{"compound": "AuLaCa2Ba", "space_group": "No. 123", "method": "MACE-MPA-0 (machine-learned potential)", "ΔEf [eV/atom]": -0.28}
{"compound": "tetragonal TiSrO3", "system": "uniaxial strain ε = +2% along [100]", "method": "HSE06", "calculated energy band gap [eV]": 3.25, "measured": "unstrained TiSrO3 (perovskite, I4/mcm): band gap 3.26 eV (single crystal, 3 K, optical absorption)"}
{"compound": "SnCdAg2SeSTe2", "space_group": "No. 8", "method": "r2SCAN", "density ρ [g/cm3]": 5.645, "mean NN distance [angstrom]": 2.589, "a [angstrom]": 8.575, "cell parameter along the b axis [angstrom]": 8.908, "c [angstrom]": 7.575, "interaxial angle β in the conventional cell [deg]": 124.2}
{"compound": "Y2Mn2CSi2", "space_group": "C2/m", "system": "at 1.5 GPa", "method": "rMS-RPBEl", "near-Fermi-level density of states (DOS, window half-width ≈ 0.2 eV) [states/eV per atom]": 0.545, "electron spin polarization in an energy window around EF [%]": -11.22, "largest single-site spin moment (m_max) [Bohr magnetons]": 1.617}
{"compound": "PdNb5", "space_group": "No. 65", "method": "r2SCAN", "cell volume per atom [Å^3/atom]": 17.4}
{"compound": "Zn5CaO6", "space_group": "No. 21", "method": "r2SCAN", "cell volume per atom [Å^3/atom]": 12.6}
{"compound": "SrLiSb", "space_group": "No. 129", "method": "SOGGA", "ΔEf [eV/atom]": -0.93}
{"compound": "InAg5F8", "space_group": "No. 12", "method": "r2SCAN", "electron effective mass m* [m0]": 0.49}
{"compound": "WTaGeSi3", "space_group": "No. 99", "system": "(100) plane strained biaxially by +1.6%", "method": "r2SCAN", "remark": "without LO-TO splitting", "highest-frequency Γ mode without LO–TO splitting [cm⁻¹]": 370}
{"compound": "GaAsS4", "space_group": "No. 82", "method": "r2SCAN", "ΔEf [eV/atom]": -0.37}
{"compound": "LuRbO2", "space_group": "No. 194", "method": "PBEsol", "remark": "doubtful", "electron effective mass m* [m0]": 0.37}
{"compound": "Pb2SnGeSe8", "space_group": "No. 10", "method": "r2SCAN+rVV10", "remark": "doubtful: the cell and its end members may not have kept one structure", "energy of mixing ΔE_mix (reference states: Sn3GeSe8 and Pb3GeSe8, both in space group P2/m) [meV per atom]": 33.89}
{"compound": "Nb2VZr", "space_group": "No. 44", "method": "MACE-MPA-0 (machine-learned potential)", "energy of mixing ΔE_mix (reference states: VNb and ZrNb, both in space group Fd-3m) [meV per atom]": 19.43}
{"compound": "RbBa2TaO5", "space_group": "Immm", "system": "-1.6% biaxial strain in the (010) plane", "method": "r2SCAN+D3(BJ)", "cell volume per atom [Å^3/atom]": 17.3}
{"compound": "MnSn2Te4", "space_group": "No. 12", "method": "PBEsol", "total magnetic moment per atom [μB/atom]": 0.51}
{"compound": "ZnCa2F6", "space_group": "No. 164", "method": "mBEEF", "calculated minimum direct band gap [eV]": 6.461}
{"compound": "TiCa2GeO6", "space_group": "No. 225", "method": "LDA", "hole conductivity effective mass (directional harmonic mean) [m0]": 1.040, "GH [GPa]": 122.3, "Young's modulus (Voigt–Reuss–Hill average) [GPa]": 308.0, "elastic stiffness constant C11 [GPa]": 392.7, "elastic stiffness constant C12 [GPa]": 123.4}
{"compound": "TiCu2Al", "space_group": "Fm-3m", "system": "-1.6% biaxial strain in the (001) plane", "method": "r2SCAN", "near-Fermi-level density of states (DOS, window half-width ≈ 0.2 eV) [states/eV per atom]": 0.393, "Fermi-surface average of vF [10⁵ m/s]": 5.277, "strain energy Es [meV per atom]": 2.309, "avg. in-plane stress (+ = tension) [GPa]": -2.160}
{"compound": "Ti2GeN", "space_group": "R-3m", "method": "SevenNet-0 (machine-learned potential)", "lowest zone-center optical phonon frequency (negative if imaginary) [cm⁻¹]": 98.92}
{"compound": "InBSb2", "space_group": "No. 115", "system": "uniaxial strain ε = +0.8% along [001]", "method": "LDA", "near-Fermi-level density of states (DOS, window half-width ≈ 0.2 eV) [states/eV per atom]": 0.117, "strain energy Es [meV per atom]": 0.482, "σ (uniaxial, tension positive) [GPa]": 0.629}
{"compound": "In2Pt4YCa", "space_group": "No. 187", "method": "PBEsol", "cell volume per atom [Å^3/atom]": 19.8}
{"compound": "Au2NaKSe2", "space_group": "No. 38", "method": "r2SCAN+D3(BJ)", "electron effective mass m* [m0]": 0.42}
{"compound": "YB6", "space_group": "No. 221", "method": "HSE06", "remark": "without LO-TO splitting", "highest-frequency Γ mode without LO–TO splitting [cm⁻¹]": 1370}
{"compound": "Y3Fe2Hg", "space_group": "P4/mmm", "method": "r2SCAN", "remark": "not the ground state; doubtful: it relaxed to a cell whose proportions differ from the given one's by over 8%", "near-Fermi-level density of states (DOS, window half-width ≈ 0.2 eV) [states/eV per atom]": 0.864, "electron spin polarization in an energy window around EF [%]": -13.58, "GH [GPa]": 30.67, "Young's modulus (Voigt–Reuss–Hill average) [GPa]": 79.49, "elastic stiffness constant C11 [GPa]": 93.84, "elastic stiffness constant C12 [GPa]": 55.77}